Computed values

Within r²SCAN, MgZn2-type ScRu₂ is found to have a bulk modulus B of 206 GPa. CuAuIn2Te4 in P-42m was studied in r²SCAN+rVV10, where its bulk modulus B equals 31 GPa. Within r²SCAN, Ni2Au7Ga3 in P4/mmm is found to have a bulk modulus B of 155 GPa. Within r²SCAN+rVV10, Ag3AuTe2 in P-1 is found to have a bulk modulus B of 38 GPa. In experiments on Ag3AuTe2 (cubic petzite, I4132), the bulk modulus is 52 GPa (powder, high-pressure XRD). Sc₃Ni₂CuAl₃ in #189 was studied in r²SCAN, where its bulk modulus B equals 112 GPa. Within r²SCAN, Mg2IrCu in Fm-3m is found to have a bulk modulus B of 115 GPa. Within PBE, Cr₂C in #58 is found to have a bulk modulus B of 278 GPa. delta′-NbN in P63/mmc was studied in r²SCAN, where its bulk modulus B equals 334 GPa. As measured, NbN (hexagonal epsilon, P63/mmc) has a bulk modulus of 373 GPa (ceramic, 300 K, ultrasonic measurements). MoAlB₄ in #71 was studied in r²SCAN, where its bulk modulus B equals 254 GPa. K2NiF4-type Ca2GeO4 in I4/mmm was studied in r²SCAN+rVV10, where its bulk modulus B equals 160 GPa. Within PBE, LaWN3 in R3c is found to have a bulk modulus B of 169 GPa. Ta₂ReRu in #225 was studied in PBE, where its bulk modulus B equals 269 GPa. TbHf₂B₆ in #191 was studied in PBE, where its bulk modulus B equals 219 GPa. Rb₂TaNF₄ in #99 was studied in r²SCAN+rVV10, where its bulk modulus B equals 29 GPa. Within r²SCAN, Mn₃RhPd₂As₃ in #38 is found to have a bulk modulus B of 119 GPa. NiAs-type RhTe was studied in PBE, where its bulk modulus B equals 125 GPa.